Simulation summary

1. fcc Ni, fcc (A1) input geometry: PBE elastic modulus C12 156.7 GPa, elastic modulus C44 129.5 GPa, max. atomic spin moment ms 0.669 μ_B, ν_VRH 0.292, longitudinal wave speed cL in a polycrystal 5.999 km/s, polycrystalline transverse sound velocity 3.250 km/s [lab value: C12 = 153 GPa (fcc), C44 = 122 GPa (fcc, single crystal), ordered moment = 0.6 μB (for Ni, reduced to saturation at 0 K), Poisson's ratio = 0.31 (fcc), longitudinal speed of sound = 5600 m/s (298 K), transverse speed of sound = 3 km/s (polycrystal, 295 K)]
2. Fe3Ge [Pm-3m]: PBE elastic modulus C12 155.4 GPa, elastic modulus C44 107.4 GPa, max. atomic spin moment ms 2.176 μ_B, ν_VRH 0.329, longitudinal wave speed cL in a polycrystal 5.727 km/s, polycrystalline transverse sound velocity 2.893 km/s [lab value: ordered moment = 2.2 μB (for Fe, by magnetisation measurements)]
3. bcc Fe: r²SCAN elastic modulus C12 155.7 GPa, elastic modulus C44 98.07 GPa, max. atomic spin moment ms 2.694 μ_B [lab value: C12 = 141 GPa (α, bcc, single crystal, 298 K), C44 = 117 GPa (single crystal, 298 K), ordered moment = 2.2 μB (for Fe, neutron scattering)]
4. cubic VZr [Pm-3m]: PBEsol (remark: not the ground state) elastic modulus C12 86.28 GPa, elastic modulus C44 30.62 GPa, max. atomic spin moment ms 1.398 μ_B, ν_VRH 0.373, longitudinal wave speed cL in a polycrystal 4.630 km/s, polycrystalline transverse sound velocity 2.085 km/s
5. Co [Fm-3m]: PBEsol elastic modulus C12 202.1 GPa, elastic modulus C44 161.4 GPa, max. atomic spin moment ms 1.644 μ_B [lab value: C12 = 160 GPa (298 K), C44 = 92 GPa (298 K); Co (cubic close-packed (fcc), nanocrystalline, Fm-3m): ordered moment = 1.8 μB (film, 21.6 nm, for Co, 300 K, SQUID magnetometry)]
6. RuCu [Pm-3m], on the lattice of RuAl: LDA (remark: doubtful) elastic modulus C12 185.5 GPa, ν_VRH 0.359
7. bcc Ti: r²SCAN elastic modulus C12 82.42 GPa, elastic modulus C44 5.56 GPa, max. atomic spin moment ms 1.057 μ_B
8. L12 FePd3: PBE elastic modulus C12 141.0 GPa, elastic modulus C44 91.39 GPa, max. atomic spin moment ms 3.293 μ_B, ν_VRH 0.326, longitudinal wave speed cL in a polycrystal 4.927 km/s, polycrystalline transverse sound velocity 2.505 km/s [lab value: C44 = 90 GPa (L12 ordered (Cu3Au type), 80 K), ordered moment = 3 μB (for Fe, atomically ordered, neutron diffraction)]
9. tetragonal CoAgAl2 [P4/mmm]: PBEsol elastic modulus C12 79.77 GPa, elastic modulus C13 115.4 GPa, elastic modulus C33 152.8 GPa, elastic modulus C44 78.21 GPa, max. atomic spin moment ms 0.503 μ_B, ν_VRH 0.299
10. CrTaC2 [P4/mmm]: revPBE elastic modulus C12 167.9 GPa, elastic modulus C13 97.57 GPa, elastic modulus C33 597.6 GPa, elastic modulus C44 143.7 GPa, max. atomic spin moment ms 2.045 μ_B
11. cubic CoH [Fm-3m]: PBE elastic modulus C12 139.5 GPa, elastic modulus C44 119.1 GPa, max. atomic spin moment ms 1.220 μ_B, ν_VRH 0.271, longitudinal wave speed cL in a polycrystal 6.775 km/s, polycrystalline transverse sound velocity 3.797 km/s [lab value: ordered moment = 1.3 μB (powder, for Co)]
12. cubic RuMnCoSi [F-43m]: PBEsol elastic modulus C12 204.2 GPa, elastic modulus C44 137.0 GPa, max. atomic spin moment ms 2.819 μ_B, ν_VRH 0.314, longitudinal wave speed cL in a polycrystal 6.826 km/s, polycrystalline transverse sound velocity 3.558 km/s